Calculated properties

[PET-OMat-S (machine-learned potential)] In₂Ga₅As₂Sb₅ (Cm), -0.5% isotropic strain within the (100) plane: volume = 29.6 Å³/atom
[PET-OMat-S (machine-learned potential)] Ta₂W₂Mo (I4mm): volume = 16.8 Å³/atom
[rev-vdW-DF2] TiMoSe₂Te₂ (P6̄m2): volume = 23.4 Å³/atom
[MEAM (force field)] MnFe₂Ni₉ (Cmmm), +0.8% isotropic strain within the (001) plane: volume = 11.3 Å³/atom
[DFT-PBE] silver indium oxide (AgInO₂) (R3m): volume = 14.7 Å³/atom [lab value: AgInO2 (R-3m): volume = 14.63 Å³/atom (diffraction)]
[DFT-PBE] ordered Mg₀.₂₅Hg₀.₇₅S (Amm2) (remark: doubtful): volume = 25.9 Å³/atom
[DFT-PBEsol] FeScO₃ (R32): volume = 10.7 Å³/atom
[WC] CuPt-ordered In₀.₅Ga₀.₅Sb: volume = 31.4 Å³/atom
[DFT-PBE] AlTaO4 (P-4m2): volume = 10.1 Å³/atom [lab value: AlTaO4 (C2/m): volume = 11.73 Å³/atom (diffraction)]
[DFT-PBEsol] ordered Ta₀.₂₅Nb₀.₇₅P (Pmm2): volume = 15.5 Å³/atom
[DFT-PBE] cesium peroxide (CsO) (Immm), at a pressure of 2 GPa: volume = 25.5 Å³/atom [lab value: CsO (Immm) at ambient pressure: volume = 26.11 Å³/atom (diffraction)]
[DFT (r2SCAN)] KLaSn₂O₆ (P4/mmm), +1.6% isotropic strain within the (001) plane: volume = 13.7 Å³/atom